{"formula": "ScIn2Te2S2", "sg": "Cm, monoclinic", "xc": "DFT-PBEsol", "energy of formation [eV per atom]": -0.8}
{"formula": "sodium thallium niobium oxide (Na2TlNbO4)", "sg": "I-42m, tetragonal", "case": "biaxially strained by -1% in the (001) plane", "xc": "r2SCAN+D3(BJ)", "remark": "without LO-TO splitting", "top optical phonon [cm⁻¹]": 812}
{"formula": "FePtNi10", "sg": "C2/m", "xc": "DFT-r2SCAN", "volume [Å³ per atom]": 11}
{"formula": "molybdenum vanadium boride (MoV2B6)", "sg": "P6/mmm, hexagonal", "xc": "rMGGAC", "remark": "doubtful: the run may have ended in a false, metastable or unconverged electronic or spin state", "density of states within about 0.2 eV of the Fermi level [states/eV per atom]": 0.505}
{"formula": "vanadium metal (V)", "sg": "P6/mmm, hexagonal", "xc": "DFT-r2SCAN", "density of states within about 0.2 eV of the Fermi level [states/eV per atom]": 1.135, "mean Fermi velocity [10⁵ m/s]": 3.564, "Drude plasma energy (mean over directions) [eV]": 6.034, "Drude plasma energy (in the basal plane) [eV]": 4.952, "Drude plasma energy (along c) [eV]": 7.758, "resistivity times mean free path, ρλ (mean over directions) [10⁻¹⁶ Ω m²]": 5.891, "experiment": "V (Im-3m): plasma energy = 5.16 eV (Drude fit by eye to infrared optical constants), plasma energy = 5.29 eV (from infrared Drude fit, optical)"}
{"formula": "Ni3InSn2 intermetallic", "sg": "P6/mmm, hexagonal", "case": "biaxially strained by -3% in the (0001) plane", "xc": "DFT-PBEsol", "lowest optical phonon at the zone centre (negative if imaginary) [cm⁻¹]": 77.00}
{"formula": "CoAuNi intermetallic", "sg": "I4mm, tetragonal", "xc": "SCAN", "density of states within about 0.2 eV of the Fermi level [states/eV per atom]": 0.747, "mean Fermi velocity [10⁵ m/s]": 3.619, "spin polarisation near the Fermi level [%]": -65.57, "largest spin moment on one atom [μB]": 1.928}
{"formula": "Cs2PbSe2O8", "sg": "R-3m, rhombohedral", "xc": "DFT-PBEsol", "volume [Å³ per atom]": 18}
{"formula": "montroydite (HgO)", "sg": "Pnma", "xc": "PET-OMAD-S+D3(BJ) (machine-learned potential)", "remark": "without LO-TO splitting", "top optical phonon [cm⁻¹]": 575}
{"formula": "thallium lead sulfide (Tl2Pb2S3)", "sg": "C2/m, monoclinic", "xc": "DFT (LDA)", "remark": "doubtful: it includes the strain energy of another functional's geometry", "energy of formation [eV per atom]": -0.5}
{"formula": "TaNb3AsBi3", "sg": "Pmm2, orthorhombic", "case": "+2.4% [010] uniaxial strain, lateral dimensions fixed", "xc": "DFT-HSE06", "density of states within about 0.2 eV of the Fermi level [states/eV per atom]": 0.215, "energy relative to the unstrained cell [meV/atom]": 7.705, "uniaxial stress, positive in tension [GPa]": 4.738}
{"formula": "W2Mo2Si7Ge", "sg": "I4mm, tetragonal", "case": "at p = 3 GPa", "xc": "DFT-PBEsol", "remark": "without LO-TO splitting", "top optical phonon [cm⁻¹]": 440}
{"formula": "manganese tin bromide (MnSnBr6)", "sg": "R-3, rhombohedral", "xc": "DFT-HSE06", "volume [Å³ per atom]": 29}
{"formula": "antiperovskite Sr3PbO", "sg": "Pm-3m, cubic", "case": "biaxially strained by -1% in the (110) plane", "xc": "r2SCAN+rVV10", "energy relative to the unstrained cell [meV/atom]": 1.887, "mean in-plane stress, positive in tension [GPa]": -1.151}
{"formula": "Ag8Te3Se", "sg": "P1, triclinic", "xc": "DFT-r2SCAN", "volume [Å³ per atom]": 23}
{"formula": "Mg2Cd3SeTe4", "sg": "R3m, rhombohedral", "case": "biaxially strained by +1.6% in the (10-10) plane", "xc": "r2SCAN+rVV10", "energy relative to the unstrained cell [meV/atom]": 3.145, "mean in-plane stress, positive in tension [GPa]": 0.960}
{"formula": "Hf2Pt2S2Te5Se", "sg": "Cm, monoclinic", "xc": "DFT-PBEsol", "mean distance from the Hf site to its first shell of neighbours [Å]": 2.390}
{"formula": "Sn6SiO8", "sg": "F-43m, cubic", "case": "at p = 5 GPa", "xc": "HISS", "lowest optical phonon at the zone centre (negative if imaginary) [cm⁻¹]": -95.76}
{"formula": "IrNiSn4 intermetallic", "sg": "P4/mmm, tetragonal", "xc": "DFT-r2SCAN", "density [g/cm³]": 9.690, "mean distance to the nearest neighbour [Å]": 2.709, "lattice constant a [Å]": 4.458, "lattice constant c [Å]": 6.258, "mean distance from the Ir site to its 8 nearest neighbours [Å]": 2.745}
{"formula": "WPt2 intermetallic", "sg": "Immm, orthorhombic", "case": "at p = 4 GPa", "xc": "HISS", "calculated band gap [eV]": 0.0}
{"formula": "zinc-blende gallium(III) antimonide", "sg": "F-43m, cubic", "case": "at p = 3 GPa", "xc": "DFT-PBEsol", "lattice constant a [Å]": 6.008, "density [g/cm³]": 5.864, "mean distance to the nearest neighbour [Å]": 2.602, "shortest distance from Sb to its first shell of neighbours [Å]": 2.602, "longest distance from Sb to its first shell of neighbours [Å]": 2.602, "change in volume [%]": -5.001, "experiment": "GaSb (zincblende, F-43m) at ambient pressure: a = 6.096 Å (298 K), density = 5.62 g/cm³"}
{"formula": "silver orthotellurate (Ag6TeO6)", "sg": "R-3, rhombohedral", "xc": "DFT-PBEsol", "remark": "without LO-TO splitting", "top optical phonon [cm⁻¹]": 593}
{"formula": "zinc orthosilicate (Zn2SiO4)", "sg": "I-42m, tetragonal", "case": "at p = 3 GPa", "xc": "DFT-r2SCAN", "change in volume [%]": -2.508}
{"formula": "CsNaCd2P2", "sg": "P-3m1", "xc": "r2SCAN0", "calculated band gap [eV]": 2.0}